Computed values

At the PBEsol level, cubic MnNaH<sub>3</sub> (Pm-3m) (remark: not the ground state) shows a transverse speed of sound in a polycrystal of 3.608 km/s and an elastic Debye temperature of 550.3 K.

At the GFN1-xTB (tight binding) level, wurtzite AlP (P6<sub>3</sub>mc) shows a transverse speed of sound in a polycrystal of 4.075 km/s and an elastic Debye temperature of 485.4 K. As measured, AlP (F-43m) has a Debye temperature of 687 K (300 K).

According to PBE, tetragonal CoF<sub>2</sub> (P4<sub>2</sub>/mnm) has a transverse speed of sound in a polycrystal of 2.708 km/s and an elastic Debye temperature of 396.7 K. When it is measured, the transverse speed of sound is 2.922 km/s (rutile, 298 K, isotropic Hill average from single-crystal elastic constants, resonance) and the Debye temperature is 428.1 K (rutile, 298 K, from elastic constants, from Hill average sound velocities at room temperature, resonance).

According to PET-MAD-S 1.6 (machine-learned potential), triclinic Al<sub>2</sub>GaBN<sub>4</sub> (P1) (remark: doubtful: the cells may differ in a second way, such as a distortion that only some of them made, so their differences needn't come from the stated change) has a transverse speed of sound in a polycrystal of 5.410 km/s and an elastic Debye temperature of 832.7 K.

According to PBEsol, C11b WSi<sub>2</sub> has a transverse speed of sound in a polycrystal of 4.488 km/s and an elastic Debye temperature of 618.8 K. In the lab, WSi2 (I4/mmm) shows a Debye temperature of 625 K (single crystal, from elastic constants, from pulse-echo elastic constants at room temperature).

At the PBE level, rhombohedral AgAu (R-3m) shows a transverse speed of sound in a polycrystal of 1.335 km/s and an elastic Debye temperature of 172.1 K.

According to r2SCAN, orthorhombic ordered Si<sub>0.5</sub>Ge<sub>0.5</sub> (Imm2) has a transverse speed of sound in a polycrystal of 3.584 km/s and an elastic Debye temperature of 419.1 K.

According to PBEsol, orthorhombic NbScPb<sub>2</sub>O<sub>6</sub> (Amm2) has a transverse speed of sound in a polycrystal of 2.493 km/s and an elastic Debye temperature of 346.5 K.

According to r2SCAN, wurtzite LiBr (P6<sub>3</sub>mc) has a transverse speed of sound in a polycrystal of 1.570 km/s and an elastic Debye temperature of 178.9 K. Experimentally, LiBr (rock salt, Fm-3m) has a transverse speed of sound of 2.059 km/s (300 K, Hill average of single-crystal elastic constants, ultrasonic pulse) and a Debye temperature of 247.8 K (300 K, from elastic constants, Hill average of room-temperature elastic constants).

At the PBEsol level, trigonal GaB<sub>2</sub>N<sub>2</sub>P (P3m1) shows a transverse speed of sound in a polycrystal of 5.368 km/s and an elastic Debye temperature of 832.8 K.

At the PBE level, Co (Fm-3m) (remark: doubtful) shows a transverse speed of sound in a polycrystal of 4.101 km/s, an elastic Debye temperature of 622.9 K, an elastic constant C11 of 506.5 GPa, an elastic constant C12 of 85.90 GPa, an elastic constant C13 of 182.4 GPa and an elastic constant C33 of 409.6 GPa. Measurements on it find a Debye temperature of 410 K (cubic), a C11 of 225 GPa (298 K) and a C12 of 160 GPa (298 K). Measurements on Co (P63/mmc) find a transverse speed of sound of 3.1 km/s (293 K).

At the PBE level, B2NP (P3m1) shows a transverse speed of sound in a polycrystal of 7.702 km/s and an elastic Debye temperature of 1219 K.

At the rev-vdW-DF2 level, orthorhombic As<sub>2</sub>Se<sub>5</sub> (Fdd2) (remark: doubtful: it relaxed to a cell whose proportions differ from the given one's by over 8%) shows a transverse speed of sound in a polycrystal of 0.833 km/s and an elastic Debye temperature of 89.66 K.

According to PBEsol, fcc Au has a transverse speed of sound in a polycrystal of 1.129 km/s and an elastic Debye temperature of 148.8 K. In experiments on it, the transverse speed of sound is 1200 m/s (293 K, hard-drawn) and the Debye temperature is 165 K (fcc).

At the PBEsol level, orthorhombic ordered Mg<sub>0.5</sub>Cd<sub>0.5</sub>Se<sub>0.25</sub>Te<sub>0.75</sub> (Fmm2) shows a transverse speed of sound in a polycrystal of 1.664 km/s and an elastic Debye temperature of 175.5 K.

According to PBE, cubic WO<sub>3</sub> has a transverse speed of sound in a polycrystal of 4.311 km/s and an elastic Debye temperature of 595.2 K. In the lab, WO3 (phase not stated) shows a Debye temperature of 380 K (1 to 55 K, calorimetric, heat capacity).